SnScCu (space group P63mc), on the lattice of CuTiSn | HSE06 hybrid DFT | lowest Γ-point phonon frequency excluding acoustic modes (imaginary reported as negative): 111.3 cm^-1
Ni2Mo (space group P6/mmm) | DFT-LDA | mean atomic volume: 11.6 Å3/atom
CdZnMgO3 (space group P1) | GGA-PBEsol (remark: doubtful) | static dielectric constant: 9.3
Hg2CdTeSSe (space group P21) | WC (remark: doubtful: it includes the strain energy of another functional's geometry) | E_form: -0.32 eV/atom
VIr (space group P21/m) | GGA-PBEsol | mean atomic volume: 13.5 Å3/atom; vs experiment: VIr (P4/mmm): volume 14.00 Å³/atom (diffraction)
BeCd2S3 (space group P-3m1) | BEEF-vdW | computed band gap E_g: 0.45 eV
HfSe (space group P-6m2), on the lattice of TiSe | r2SCAN meta-GGA (remark: without LO-TO splitting) | highest-frequency Γ mode without LO–TO splitting: 277 cm^-1
BiBa2Cs2Sb (space group P-4m2) | HSE06 hybrid DFT (remark: without LO-TO splitting) | highest-frequency Γ mode without LO–TO splitting: 102 cm^-1